Within GGA-PBEsol, cubic potassium tantalum oxide (KTaO<sub>3</sub>) [Pm-3m, cubic] (+2% biaxial strain in (110), no Poisson relaxation) (remark: doubtful) is found to have a direction-averaged hole mass m<sub>h</sub> (harmonic mean) of 1.503 m_0.
cubic GeHfO<sub>3</sub> [Pm-3m, cubic] (at p = 12 GPa) was studied in BLYP (remark: doubtful), where its direction-averaged hole mass m<sub>h</sub> (harmonic mean) equals 1.596 m_0.
Within r²SCAN, rhombohedral ordered Mg<sub>0.25</sub>Cd<sub>0.25</sub>Hg<sub>0.5</sub>S [R3m, rhombohedral] is found to have a direction-averaged hole mass m<sub>h</sub> (harmonic mean) of 0.255 m_0, an isotropic shear modulus μ (Hill approximation) of 16.57 GPa, a Hill Young's modulus E<sub>H</sub> of 45.42 GPa, a stiffness matrix element C11 of 86.42 GPa and a stiffness matrix element C12 of 47.65 GPa.
Within GGA-PBEsol, monoclinic ordered Mg<sub>2</sub>Cd<sub>0.5</sub>Hg<sub>0.5</sub>BeSe<sub>4</sub> [Pm, monoclinic] is found to have a direction-averaged hole mass m<sub>h</sub> (harmonic mean) of 0.347 m_0.
hexagonal InScK<sub>2</sub>O<sub>4</sub> [P-6m2, hexagonal] (-1% (0001) biaxial strain) was studied in r²SCAN, where its direction-averaged hole mass m<sub>h</sub> (harmonic mean) equals 1.284 m_0, its total energy per atom referenced to zero strain equals 2.653 meV/atom and its average in-plane normal stress (+ tensile, − compressive) equals -2.753 GPa.
Within GGA-PBEsol, rhombohedral Ga<sub>6</sub>InAs<sub>7</sub> [R3m, rhombohedral] (at the lattice parameters of InGa<sub>6</sub>P<sub>7</sub>) is found to have a direction-averaged hole mass m<sub>h</sub> (harmonic mean) of 0.197 m_0.
C6H10Br2HgN2S4 [P-1] (at 6 GPa) was studied in rVV10, where its direction-averaged hole mass m<sub>h</sub> (harmonic mean) equals 1.809 m_0.
Within DFT-LDA, Mg4SnSiO8 [P3m1] (+2% uniaxial strain along [1-100]) is found to have a direction-averaged hole mass m<sub>h</sub> (harmonic mean) of 3.338 m_0.
Within r2SCAN+D3(BJ)+SOC, monoclinic ordered ZnSiP<sub>1.5</sub>As<sub>0.5</sub> [C2, monoclinic] is found to have a direction-averaged hole mass m<sub>h</sub> (harmonic mean) of 0.262 m_0.
Within vdW-DF-cx, wurtzite indium(III) phosphide ([0001]–[1-100] shear strain: +1.5%) is found to have a direction-averaged hole mass m<sub>h</sub> (harmonic mean) of 0.126 m_0, a total energy per atom referenced to zero strain of 0.444 meV/atom and a shear stress of 0.364 GPa. As measured, InP (P63mc) has a hole mass of 0.25 m_e (nanostructure, in the basal plane, magneto-photoluminescence up to 29 T).
trigonal Al<sub>2</sub>Ca<sub>2</sub>S<sub>5</sub> [P-3m1, trigonal] (at the lattice parameters of Ca<sub>2</sub>Al<sub>2</sub>Se<sub>5</sub>) was studied in PBEsol+D3(BJ), where its direction-averaged hole mass m<sub>h</sub> (harmonic mean) equals 0.761 m_0.
Within GGA-PBEsol, Mg2GeO4 [I-42d] (on the lattice of Mg2SiO4) (remark: doubtful) is found to have a direction-averaged hole mass m<sub>h</sub> (harmonic mean) of 4.202 m_0.
Within TASK, Hf3SnS7Se [P3m1] is found to have a direction-averaged hole mass m<sub>h</sub> (harmonic mean) of 0.370 m_0.
hexagonal ZnCdMgSe<sub>3</sub> [P6<sub>3</sub>mc, hexagonal] (at p = 6 GPa) was studied in TASK, where its direction-averaged hole mass m<sub>h</sub> (harmonic mean) equals 0.585 m_0 and its median optical transition energy equals 7.711 eV.
trigonal AGS (AgGaS<sub>2</sub>) [P3m1, trigonal] (-1.5% [11-20] uniaxial strain) was studied in r²SCAN, where its direction-averaged hole mass m<sub>h</sub> (harmonic mean) equals 0.622 m_0, its total energy per atom referenced to zero strain equals 0.711 meV/atom and its σ (uniaxial, tension positive) equals -0.763 GPa.
trigonal ordered Hf<sub>0.5</sub>Zr<sub>0.5</sub>SnSe<sub>4</sub> [P3m1, trigonal] was studied in mBEEF, where its direction-averaged hole mass m<sub>h</sub> (harmonic mean) equals 0.336 m_0.
orthorhombic MnKFrF<sub>5</sub> [Pmmm, orthorhombic] was studied in GGA-PBEsol (remark: doubtful), where its direction-averaged hole mass m<sub>h</sub> (harmonic mean) equals 2.051 m_0.
Within r2SCAN+D3(BJ), alpha-tetrathiafulvalene (C<sub>6</sub>H<sub>4</sub>S<sub>4</sub>) is found to have a direction-averaged hole mass m<sub>h</sub> (harmonic mean) of 2.056 m_0.
Within MVS, sulvanite VCu<sub>3</sub>S<sub>4</sub> [P-43m, cubic] is found to have a direction-averaged hole mass m<sub>h</sub> (harmonic mean) of 0.754 m_0.
Within r²SCAN, AuBiO2 [P63/mmc] is found to have a direction-averaged hole mass m<sub>h</sub> (harmonic mean) of 1.424 m_0 and a median optical transition energy of 5.487 eV.
Within BLYP, monoclinic Ba<sub>2</sub>SbTaO<sub>6</sub> [C2/m, monoclinic] (remark: doubtful) is found to have a direction-averaged hole mass m<sub>h</sub> (harmonic mean) of 0.343 m_0.
Within r2SCAN+SOC, trigonal ordered Ga<sub>0.5</sub>Al<sub>0.5</sub>As [P3m1, trigonal] is found to have a direction-averaged hole mass m<sub>h</sub> (harmonic mean) of 0.208 m_0.
Within r2SCAN+rVV10, PbZnSSe [R3m] (at 1 GPa) is found to have a direction-averaged hole mass m<sub>h</sub> (harmonic mean) of 0.421 m_0.
Ba2Al3InO8 [P3] was studied in r²SCAN (remark: doubtful), where its direction-averaged hole mass m<sub>h</sub> (harmonic mean) equals 2.985 m_0.
Within PBEsol+D3, C8H14O4 [P1] (at 0.5 GPa) (remark: doubtful) is found to have a direction-averaged hole mass m<sub>h</sub> (harmonic mean) of 4.000 m_0.
Ba3Ti2O7 [Imm2] (-2% biaxial strain in the (010) plane) was studied in SG4 (remark: doubtful), where its direction-averaged hole mass m<sub>h</sub> (harmonic mean) equals 0.755 m_0.
Within GGA-PBEsol, trigonal ordered Sc<sub>0.5</sub>In<sub>2.5</sub>BN<sub>4</sub> [P3m1, trigonal] (remark: doubtful: the gap is so narrow that the bands may be inverted) is found to have a direction-averaged hole mass m<sub>h</sub> (harmonic mean) of 0.209 m_0.
palmierite-type Ba3Nb2O8 [R-3m] (-0.5% biaxial strain in the (0001) plane) was studied in GGA-PBEsol, where its direction-averaged hole mass m<sub>h</sub> (harmonic mean) equals 1.480 m_0, its total energy per atom referenced to zero strain equals 0.372 meV/atom and its average in-plane normal stress (+ tensile, − compressive) equals -0.486 GPa.
Within GGA-PBEsol, orthorhombic lanthanum indium oxide (+1.2% (001) biaxial strain) is found to have a direction-averaged hole mass m<sub>h</sub> (harmonic mean) of 1.112 m_0, a total energy per atom referenced to zero strain of 2.456 meV/atom and an average in-plane normal stress (+ tensile, − compressive) of 2.504 GPa.
trigonal V<sub>2</sub>SnBaO<sub>8</sub> [P-3m1, trigonal] was studied in WC, where its direction-averaged hole mass m<sub>h</sub> (harmonic mean) equals 2.048 m_0, its isotropic shear modulus μ (Hill approximation) equals 23.32 GPa, its Hill Young's modulus E<sub>H</sub> equals 63.73 GPa, its stiffness matrix element C11 equals 133.1 GPa and its stiffness matrix element C12 equals 73.07 GPa.
triclinic C<sub>10</sub>H<sub>14</sub>O<sub>4</sub>Pt [P-1, triclinic] (-2.4% (001) biaxial strain) was studied in r2SCAN+rVV10 (remark: doubtful), where its direction-averaged hole mass m<sub>h</sub> (harmonic mean) equals 1.779 m_0.
monoclinic C<sub>8</sub>H<sub>6</sub>Te<sub>2</sub> [P2<sub>1</sub>/c, monoclinic] (at p = 2 GPa) was studied in rVV10 (remark: doubtful), where its direction-averaged hole mass m<sub>h</sub> (harmonic mean) equals 0.720 m_0.